LDA run on LaCo2B2 (#139) finished: theoretical electronic band gap = 0.00 eV; vs observed: band gap = 0 eV (metallic, no gap)
r2SCAN run on Ta3NbFe4Co4Ga4 (#215), at 4 GPa finished: theoretical electronic band gap = 0.00 eV
TM run on Sr5Ag (#123), +2% biaxial strain in the (100) plane finished: theoretical electronic band gap = 0.00 eV
PBEsol run on Zn2Ge2PAs3 (#38) finished: theoretical electronic band gap = 0.00 eV
HSE06 run on Bi12HfO20 (#197) finished: theoretical electronic band gap = 3.51 eV
HSE06+D3 run on C2HgN2Se2 (#12) finished: theoretical electronic band gap = 2.91 eV
PBE0 run on GaBP2 (#39) finished: theoretical electronic band gap = 1.23 eV
MS-B86bl run on IrIn4 (#229) finished: theoretical electronic band gap = 0.00 eV
HSE06+D3 run on C6Cl2N4S2 (P21/c), at 4 GPa finished: theoretical electronic band gap = 1.49 eV
evGW@r2SCAN run on PbSnS2 (#38), +2% biaxial strain in the (001) plane (remark: doubtful: the k-points may have missed a band edge, or a crossing of bands) finished: theoretical electronic band gap = 1.25 eV; vs observed: unstrained PbSnS2 (Pnma): optical gap = 1.05 eV
HSE06 run on Nb3Ru4Ag (#139) finished: theoretical electronic band gap = 0.00 eV
HSE06 run on CsCl-type PdIn, +2.4% biaxial strain in the (110) plane finished: theoretical electronic band gap = 0.00 eV; vs observed: unstrained PdIn (B2, Pm-3m): band gap = 0 eV (a metal, no gap)